Computed values

Q: What does r2SCAN give for Ru2NiPt8Au in Pmm2 (1 + 1 superlattice) (remark: doubtful)?
A: The mean atomic volume is 15 Å³ per atom.

Q: What does PBEsol give for zinc-blende BP in F-43m?
A: The mean atomic volume is 12 Å³ per atom.
As measured, it has a volume of 11.68 Å³/atom (diffraction).

Task: estimate the PET-OMat-S (machine-learned potential) result for AlGaTe3 in #44 (1:1 superlattice).
Answer: mean atomic volume 37 Å³ per atom

Task: estimate the SevenNet-l3i5 (machine-learned potential) result for HfTiFe8Zn2 in P-4m2 (1 + 1 superlattice).
Answer: mean atomic volume 13 Å³ per atom

Task: estimate the MACE-MPA-0 (machine-learned potential) result for ZrGeO4 in #141.
Answer: mean atomic volume 12 Å³ per atom
Experiment gives ZrGeO4 (I41/a) a volume of 10.41 Å³/atom (diffraction).

Task: estimate the PBEsol result for Pt2AuIn in I4/mmm.
Answer: mean atomic volume 16 Å³ per atom

Q: What does PBEsol give for RhPtAg in P2/m (1 + 1 superlattice)?
A: The mean atomic volume is 15 Å³ per atom.

Q: What does r2SCAN give for WFe3 in #63?
A: The mean atomic volume is 13 Å³ per atom.

Q: What does r2SCAN give for LiCuAl2Se2S2 in #5 (1:1 superlattice)?
A: The mean atomic volume is 20 Å³ per atom.

Task: estimate the HISS result for CoIn2 in #140 (remark: doubtful).
Answer: mean atomic volume 19 Å³ per atom
Experimentally, CoIn2 (Fddd) has a volume of 18.46 Å³/atom (diffraction).

Q: What does PET-MAD-S 1.6 (machine-learned potential) give for BeCu2SiSe2S2 in #38 (3:3 superlattice)?
A: The mean atomic volume is 18 Å³ per atom.

Q: What does r2SCAN give for HfZrTeSe in #6 (1:1 superlattice)?
A: The mean atomic volume is 22 Å³ per atom.

Q: What does r2SCAN give for B1 PbSe?
A: The mean atomic volume is 29 Å³ per atom.
In the lab, it shows a volume of 28.71 Å³/atom (diffraction).

Q: What does BEEF-vdW give for Hf2Sc4CuAu in #47 (1:1 superlattice)?
A: The mean atomic volume is 21 Å³ per atom.

Task: estimate the PET-OMat-S (machine-learned potential) result for LaAg2Al2 in #139.
Answer: mean atomic volume 22 Å³ per atom

Q: What does PBEsol give for Ti2GaO in #194?
A: The mean atomic volume is 13 Å³ per atom.

Task: estimate the HSE06 result for ZrTl3Cd3 in #166 (1:1 superlattice).
Answer: mean atomic volume 26 Å³ per atom

Q: What does r2SCAN give for Hf4V in #12?
A: The mean atomic volume is 21 Å³ per atom.

Task: estimate the r2SCAN result for LaPdAlGa in C2/m (2 + 2 superlattice).
Answer: mean atomic volume 22 Å³ per atom

Q: What does GAM give for Fe2CoNi4W in P4/mmm (1 + 1 superlattice)?
A: The mean atomic volume is 12 Å³ per atom.

Q: What does r2SCAN give for Ta4CoNi in #65 (2:2 superlattice)?
A: The mean atomic volume is 15 Å³ per atom.

Task: estimate the MACE-MPA-0 (machine-learned potential) result for ReMoB2 in #119 (1:1 superlattice).
Answer: mean atomic volume 10 Å³ per atom

Q: What does r2SCAN give for LaCo2BC in #107?
A: The mean atomic volume is 13 Å³ per atom.

Q: What does PBEsol give for TaPt2Ni in #139?
A: The mean atomic volume is 14 Å³ per atom.